Simulation summary

PBE0 predicts that B4C [Cm] has a high-frequency dielectric constant of 6.42.
PBE predicts that Co3YB2 [P6/mmm] has a net magnetization of 0.00 Bohr magnetons per atom.
Experimentally, NaAsS2 (P21/c) has a volume of 23.00 Å³/atom (diffraction). r²SCAN0 gives NaAsS2 [P2_1/c] a volume of 23.5 Å³ per atom.
Experimentally, Na2Te (Fm-3m) has a = 7.329 Å (antifluorite). PBE0 gives antifluorite Na2Te a lattice constant a of 7.279 angstrom.